DFT results

DFT-HSE06 predicts that Na2PdC2 (P-3m1) (-1.2% uniaxial strain along [0001]) has a cell parameter a of 4.492 Å, a c of 5.190 Å, a volumetric mass density of 3.230 g/cm³, an average nearest-neighbour interatomic distance of 1.951 Å, a shortest bond length from Pd to its first coordination sphere of 1.970 Å and a distance from palladium to the furthest atom in its first coordination sphere of 1.970 Å. In the lab, unstrained Na2PdC2 (P-3m1) shows a = 4.464 Å (powder diffraction).
DFT-PBEsol gives RbLiCl2 (P4/nmm) (remark: doubtful) a harmonic mean of the directional hole effective masses of 1.018 m0.